Calculated properties

compound  symmetry  case  theory  remark  result  experimental value
trigonal ordered Ta$_{0.5}$Nb$_{0.5}$N  P3m1, No. 156  at 10 GPa  DFT (r2SCAN)  -  lattice parameter along the a axis 3.102 Å; c lattice constant 18.10 Å; mass per unit volume 9.975 g/cm³; mean nearest-neighbour distance 1.952 Å; minimum distance from N to its nearest neighbors 1.942 Å; largest N–ligand distance in the first coordination shell 2.091 Å  -
trigonal selenium  -  +2% biaxial strain in the (0001) plane  rVV10  without LO-TO splitting  highest-frequency Γ mode without LO–TO splitting 196 1/cm  unstrained Se (P3221): highest zone-centre phonon = 237 cm⁻¹ (Raman-active A1 mode)